Computed values

LDA predicts that ordered InTe₀.₅S₀.₅ in Cm, No. 8 (remark: doubtful: it includes the strain energy of another functional's geometry) has a ΔE relative to the Pmn21 configuration of -8.483 meV atom⁻¹.

vdW-DF-cx predicts that CdSnO₂ in P2₁/m, No. 11 has an atomic volume of 17.1 Å³ per atom.

Experiment gives Zr (Im-3m) a volume of 23.72 Å³/atom (diffraction). GGA-PBEsol predicts that Zr in Fm3̄m, No. 225 (remark: doubtful) has an atomic volume of 22.3 Å³ per atom.

GGA-PBE predicts that a sheet of Ge2SSe (+1% biaxial strain in its plane) (remark: doubtful: it relaxed to a cell whose proportions differ from the given one's by over 8%) has a minimum optical phonon frequency ω_min at the Γ point (imaginary modes negative) of 78.66 cm^-1.